DFT results

BaPb3 (R-3m, No. 166), under biaxial strain of -1.6% in the (0001) plane
functional: MS2
density of electronic states g(E) within roughly 0.4 eV on either side of the Fermi level: 0.487 states/eV per atom

La3RuSn (Pm-3m), at 1 GPa
functional: optPBE-vdW
density of electronic states g(E) within roughly 0.2 eV on either side of the Fermi level: 0.589 states/eV per atom

CoPd4Ni2Cu (P4mm, No. 99)
functional: HSE06
remark: doubtful: it relaxed to a cell whose proportions differ from the given one's by over 8%
density of electronic states g(E) within roughly 0.2 eV on either side of the Fermi level: 0.434 states/eV per atom
spin polarization near EF: -56.78 %
maximum spin magnetic moment on a single atom: 2.300 Bohr magnetons

MgYAu2 (P63/mmc, No. 194)
functional: PBEsol+SOC
density of electronic states g(E) within roughly 0.2 eV on either side of the Fermi level: 0.620 states/eV per atom

CaAl2S4 (calcium thioaluminate) (I422, No. 97), -0.8% strain applied along the [100] axis
functional: PBEsol
static εr: 12

Na2IrF6 (sodium hexafluoroiridate(IV)) (P-31m, No. 162), at p = 5 GPa
functional: HSE06
maximum spin magnetic moment on a single atom: 0.626 Bohr magnetons

Pb3ZnSe2Te2 (Pmm2, No. 25)
functional: r²SCAN+SOC
ΔHf: -0.5 eV/atom

ScCr2B6 (P6/mmm, No. 191)
functional: r2SCAN
density of electronic states g(E) within roughly 0.4 eV on either side of the Fermi level: 0.365 states/eV per atom
spin polarization near EF: 53.15 %
isotropic shear modulus μ (Hill approximation): 202.9 GPa
aggregate Young's modulus Y (VRH): 461.6 GPa
elastic stiffness constant C11: 565.7 GPa
elastic stiffness constant C12: 83.10 GPa

C16H4Br4N4 (P-1), +2.4% biaxial strain in the (100) plane
functional: rVV10
remark: doubtful
hole effective mass mh* harmonically averaged over directions: 1.324 m₀

MgCd2Sc6Pb3 (C2/m)
functional: r2SCAN
ΔHf: -0.4 eV/atom

CuAgAl2Te4 (Ama2)
functional: r2SCAN
atomic volume: 29 Å3/atom

V3Se4 (P-1, No. 2)
functional: PET-OMat-S (machine-learned potential)
atomic volume: 18 Å3/atom
measured: V3Se4 (C2/m): volume 18.24 Å³/atom (diffraction)

cubic LaMn7O12, at p = 6 GPa
functional: PBEsol
magnetic moment per atom: 1.3 Bohr magnetons per atom
measured: LaMn7O12 (C2/m): net moment 0.2 μB/atom (a remanent moment, at a low temperature, by magnetisation measurements, on a polycrystal)

chalcopyrite AgGaSe2 (I-42d), +1.12% shear strain between [001] and [110]
functional: vdW-DF3-opt1
strain energy Es: 0.174 meV per atom
τ: 0.209 GPa

LaAgIn5 (P4/mmm), -2.25% biaxial strain in the (001) plane
functional: HSE06
remark: doubtful
density of electronic states g(E) within roughly 0.2 eV on either side of the Fermi level: 0.335 states/eV per atom

SbO2IF8 (P21/c)
functional: HSE06+D3(BJ)
calculated band-gap energy: 5.0 eV